Task: estimate the DFT-PBEsol result for K2PdF6 in Fm-3m.
Answer: volume 15.6 A^3/atom
Experimentally, K2PdF6 (P-3m1) has a volume of 14.68 Å³/atom (diffraction).

Q: What does SevenNet-l3i5 (machine-learned potential) give for HfO₈Ta₃ in #71?
A: The volume is 12.2 A^3/atom.

Q: What does DFT-PBE give for cobalt(II) oxide in #131?
A: The volume is 9.7 A^3/atom.
Experimentally, CoO (Fm-3m) has a volume of 9.68 Å³/atom (diffraction).

Task: estimate the DFT-PBE result for ordered Hf₀.₂₅Zr₀.₇₅O₂ in #3.
Answer: volume 12.7 A^3/atom

Q: What does DFT-PBEsol give for B2 AuMg?
A: The volume is 17.2 A^3/atom.
Measurements on it find a volume of 17.31 Å³/atom (diffraction).

Task: estimate the MACE-MPA-0 (machine-learned potential) result for K3TaNb2O9 in Cm (+1% biaxial strain in the (100) plane).
Answer: volume 13.7 A^3/atom

Task: estimate the DFT-PBE result for HfO₆Pb₂Sn in #160.
Answer: volume 14.5 A^3/atom

Task: estimate the LAK result for magnesium metasilicate in #8.
Answer: volume 10.3 A^3/atom
As measured, MgSiO3 (Pbca) has a volume of 10.42 Å³/atom (diffraction).